Computed values

* hexagonal germanium dioxide: G0W0 with spin-orbit coupling computed band gap 6.8 eV; vs observed: band gap 6.6 eV (hexagonal, quartz type)
* Sc4AlN3 in P63/mmc: HSE computed band gap 0.0 eV
* CaLa4Si3O13 in P-3: HSE computed band gap 6.4 eV
* intermetallic CsHg₂ in Imma, non-spin-polarized: r²SCAN computed band gap 0.0 eV
* 1T-hafnium diselenide in P3̄m1: r2SCAN+D4 computed band gap 0.8 eV; vs observed: band gap 1.13 eV (1T octahedral layered)
* Sc₃InS₆ (scandium indium sulfide) in R3: HSE computed band gap 2.4 eV
* TlTeI₃ in P2₁/c: HSE computed band gap 1.6 eV
* CaCoN (calcium cobalt nitride) in P4₂/mmc: r²SCAN computed band gap 0.2 eV
* C₄H₇AsO₂S₂ in P2₁2₁2₁: HSE computed band gap 4.6 eV
* LuAl₃C₃ (lutetium aluminum carbide) in Pbca: HSE computed band gap 0.7 eV
* MgTiMoSe4 in Cm: HSE computed band gap 0.0 eV
* CuHgSeCl in Pbam: HSE computed band gap 1.6 eV
* Ca₂GaSnN (calcium gallium tin nitride) in P2₁/m: HSE computed band gap 0.0 eV
* HgHS in P2₁/c: HSE computed band gap 2.2 eV
* CaZn2BeO4 in I-42m: DD-r2SCANH with spin-orbit coupling computed band gap 5.1 eV
* scandium fluoride (ScF₃) in Pm3̄m: HSE computed band gap 8.8 eV
* Sm2PdAs2 in P63/mmc: r²SCAN (remark: 4f levels left out) computed band gap 0.0 eV
* KNdMnWO6 in P21: r2SCAN+U (remark: 4f levels left out) computed band gap 2.5 eV
* PZT 60/40 (Pb₅Zr₃Ti₂O₁₅) in Cm: HSE computed band gap 3.9 eV
* LaB₂O₄Cl in P1̄: HSE computed band gap 6.7 eV
* Mg2SnSiN4 in I-4: HSE computed band gap 3.4 eV
* Ga2Te3 in Cc: QSGW computed band gap 1.8 eV; vs observed: Ga2Te3 (sphalerite, F-43m): band gap 1.35 eV (298 K)
* silicon diselenide (SiSe₂) in Fdd2: HSE06+D3 computed band gap 3.1 eV; vs observed: SiSe2 (phase not stated): band gap 2.4 eV
* zirconium silicate (ZrSiO₄) in I4₁/amd: G0W0 with spin-orbit coupling computed band gap 7.3 eV; vs observed: band gap 6.5 eV (body-centred tetragonal, approximate)
* PbCu₂O₂ (lead copper oxide) in C2/c: r2SCANh computed band gap 1.6 eV; vs observed: band gap 1.7 eV (powder, optical measurement)
* SrCd₂O₃ (strontium cadmium oxide) in Immm: DD-r2SCANH with spin-orbit coupling computed band gap 2.0 eV
* PuRh2Si2 in I4/mmm: r²SCAN computed band gap 0.0 eV
* rock salt magnesium selenide in Fm3̄m: HSE computed band gap 2.6 eV; vs observed: MgSe (zinc blende, F-43m): band gap 4.05 eV (300 K)
* CaIn₂F₈ (calcium indium fluoride) in P2₁/c: HSE computed band gap 6.5 eV
* AgCd₂AlS₄ (silver cadmium aluminum sulfide) in Pmn2₁: HSE computed band gap 2.6 eV
* Pb3ZnNb2O9 in Cm: G0W0 with spin-orbit coupling computed band gap 3.7 eV
* beta-indium monoselenide: HSE computed band gap 1.1 eV; vs observed: band gap 1.34 eV (12 K, photoluminescence)